Computed values

Q: What does r2SCAN+D4 give for monoclinic MoOCl₂ [C2/m]?
A: The mean atomic volume is 19.2 Å³ per atom.

Q: What does revPBE give for fcc Ca?
A: The modulus of elasticity in shear (isotropic) is 8.29 GPa, the aggregate Young's modulus is 21.2 GPa, the ν (polycrystalline) is 0.281, the elastic modulus C11 is 21.3 GPa, the elastic modulus C12 is 13.6 GPa and the elastic modulus C13 is 13.6 GPa.
Experiment gives Ca (Fm-3m) a shear modulus of 7.4 GPa (fcc), a Young's modulus of 20 GPa (fcc), a Poisson's ratio of 0.31 (fcc, polycrystal, derived from measured elastic moduli), a C11 of 27.8 GPa (inelastic neutron scattering) and a C12 of 18.22 GPa (inelastic neutron scattering).

Q: What does rev-vdW-DF2 give for Cu3Au-type ScPt₃?
A: The mean atomic volume is 15.8 Å³ per atom.
In experiments on it, the volume is 15.45 Å³/atom (diffraction).

Q: What does r2SCAN meta-GGA give for rhombohedral B₆O [R3̄m]?
A: The aggregate Young's modulus is 503 GPa, the ν (polycrystalline) is 0.144, the elastic modulus C11 is 613 GPa, the elastic modulus C12 is 123 GPa and the elastic modulus C13 is 47.3 GPa.
Experiment gives B6O (R-3m) a Young's modulus of 459 GPa (ceramic, 298 K, with <1% B2O3, extrapolated to zero porosity).

Task: estimate the r2SCAN meta-GGA result for lead chlorapatite (Pb₅(PO₄)₃Cl) (on the r2SCAN+D4 structure) (remark: of the electrons alone, at long wavelengths).
Answer: RI 2.03 and Δn 0.00347
Measurements on Pb5(PO4)3Cl (P63/m) find a refractive index of 2.058 (pyromorphite, at 589 nm) and a size of the birefringence of 0.008 (pyromorphite, single crystal, at 589 nm).

Q: What does r2SCAN-L give for hexagonal Pt₂B [P6₃/mmc]?
A: The mean atomic volume is 13.1 Å³ per atom.

Task: estimate the r2SCAN+D4 result for L12 ScAl3 [Pm-3m].
Answer: elastic modulus C33 202 GPa, elastic modulus C44 84.3 GPa and elastic modulus C66 84.3 GPa

Q: What does PET-OMATPES (a learned potential that was trained on r2SCAN), at its own relaxed structure and not DFT's give for hexagonal FeGe [P6/mmm]?
A: The formation energy from the elements is 0.00 eV atom⁻¹.